Q: What does DFT-r2SCAN give for TaNbCo6 [Fm-3m] (+3% biaxial strain in the (110) plane)?
A: The bulk resistivity at room temperature is 12.5 μΩ-cm.

Q: What does PET-MAD-S 1.6 (machine-learned potential) give for trigonal LaPtSb [#156] (remark: doubtful)?
A: The K0 is 83 GPa.

Q: What does PBEsol+SOC give for full-Heusler MnCo₂Sn (under biaxial strain of +3% in the (001) plane, other dimensions fixed)?
A: The net spin moment is 1.26 μB per atom.
Experimentally, unstrained MnCo2Sn (Fm-3m) has a saturation moment per atom of 1.27 μB (saturation magnetisation).

Q: What does DFT-PBEsol give for monoclinic Na₃Ag₂AuF₆ [#12]?
A: The G_VRH is 10.71 GPa, the aggregate Young's modulus Y (VRH) is 29.52 GPa, the maximum zone-centre phonon frequency ω_max of the modelled cell is 517.5 1/cm, the energy relative to the composition-weighted average of NaAgF₂ and NaAuF₂ in their C2/m forms is -10.47 meV per atom, the Poisson's ratio νH in the Hill approximation is 0.378 and the polycrystalline longitudinal elastic wave velocity vl is 3.148 km s⁻¹.